With MACE-MPA-0 (machine-learned potential), we obtain for HfZr2VN4 [P4mm] a bulk modulus B of 249 GPa.

With PET-OMAD-S+D3(BJ) (machine-learned potential), we obtain for SnSi4C5 [R3m] a bulk modulus B of 198 GPa.

Calculations on BiO₃Ru [R3m] with SevenNet-l3i5 (machine-learned potential) yield a bulk modulus B of 109 GPa.

With MACE-MPA-0 (machine-learned potential), we obtain for CuMg₃O₄ [Pm3̄m] (at the lattice parameters of Mg₃CdO₄) a bulk modulus B of 86 GPa.

Calculations on zinc-blende SiGe [F-43m] with SevenNet-l3i5 (machine-learned potential) yield a bulk modulus B of 79 GPa.

Calculations on cubic perovskite MoO₃Pb [Pm3̄m] (at the lattice parameters of BaMoO₃) with PET-MAD-S 1.6 (machine-learned potential) yield a bulk modulus B of 165 GPa.

Calculations on C₁₂LiMg [P6/mmm] with r2SCAN yield a bulk modulus B of 171 GPa.

Calculations on CdMg₄NiO₆ [P2/m] with PET-OMat-S (machine-learned potential) yield a bulk modulus B of 146 GPa.

With CHGNet 0.3.0 (machine-learned potential), we obtain for rocksalt NV (remark: doubtful: the cell's symmetry or starting geometry may have kept it from a lower structure) a bulk modulus B of 220 GPa. Experiment gives NV (B1, Fm-3m) a bulk modulus of 268 GPa (film on MgO substrate).

With PET-OMat-S (machine-learned potential), we obtain for SiC [I212121] a bulk modulus B of 179 GPa. When SiC (β (cubic), F-43m) is measured, the bulk modulus is 224 GPa.

Calculations on Sc3AlN4 [P4/mmm] with SevenNet-0 (machine-learned potential) yield a bulk modulus B of 218 GPa.

Calculations on ordered ZnSe₀.₈Te₀.₂ [Imm2] with PET-OMAD-S (machine-learned potential) yield a bulk modulus B of 59 GPa.

Calculations on Ca10As5ClBr4 [R-3m] with PET-OMat-S (machine-learned potential) yield a bulk modulus B of 30 GPa.

Calculations on ordered ZnS₀.₅Se₀.₅ [P4/mmm] with LDA yield a bulk modulus B of 98 GPa.

With PBEsol, we obtain for Al₆As₂PSb₃ [Pm] a bulk modulus B of 63 GPa.

Calculations on Sn₃Y [Pm3̄m] with LDA yield a bulk modulus B of 70 GPa.

With optB88-vdW, we obtain for BeS₂Zn [P3m1] a bulk modulus B of 75 GPa.

Calculations on FePtV₆ [Pm3̄] with SevenNet-l3i5 (machine-learned potential) yield a bulk modulus B of 216 GPa.

With PBEsol, we obtain for Ge4Te3Se [Pm-3m] a bulk modulus B of 58 GPa.

Calculations on rock-salt CrN [Fm-3m] with LDA (remark: not the ground state) yield a bulk modulus B of 325 GPa. Experiment gives it a bulk modulus of 257 GPa (powder, 300 K, synchrotron X-ray diffraction in a large-volume press).

With SevenNet-l3i5+D3(BJ) (machine-learned potential), we obtain for ordered In₀.₂₅Ga₀.₇₅Se [P3m1] a bulk modulus B of 31 GPa.

With MACE-MPA-0 (machine-learned potential), we obtain for Bi₂O₆RuTi [R3̄] a bulk modulus B of 114 GPa.

With PBE, we obtain for Ti2AlN3 [C2/m] a bulk modulus B of 262 GPa.

With PET-OMAD-S+D3(BJ) (machine-learned potential), we obtain for AsBa₂Br₂Cs [P6̄m2] a bulk modulus B of 24 GPa.

Calculations on Cd₂HgS₄Zn [P3m1] (P3m1-type order, 30% pairs of dissimilar atoms) with PET-OMat-S (machine-learned potential) yield a bulk modulus B of 54 GPa.

With EDIP (force field), we obtain for Si [Ia-3] a bulk modulus B of 122 GPa. Experimentally, Si (Ia-3) has a bulk modulus of 117 GPa (Si-III (bc8), pressure derivative fixed at 5, compression).

With MACE-MPA-0 (machine-learned potential), we obtain for ScLuTi2O6 [P-3m1] a bulk modulus B of 178 GPa.

With GFN1-xTB (tight binding), we obtain for In3AlGa2P6 [P31m] a bulk modulus B of 71 GPa.

Calculations on BIn₅N₆ [R3] with MACE-MPA-0 (machine-learned potential) yield a bulk modulus B of 120 GPa.

Calculations on CoIrMnNi₅ [Pmmm] with SevenNet-0 (machine-learned potential) yield a bulk modulus B of 193 GPa.

Calculations on BeCd₄Se₈Zn₃ [Pm] with MACE-MPA-0+D3(BJ) (machine-learned potential) yield a bulk modulus B of 55 GPa.

With PBEsol, we obtain for ScNiAs [F-43m] a bulk modulus B of 129 GPa.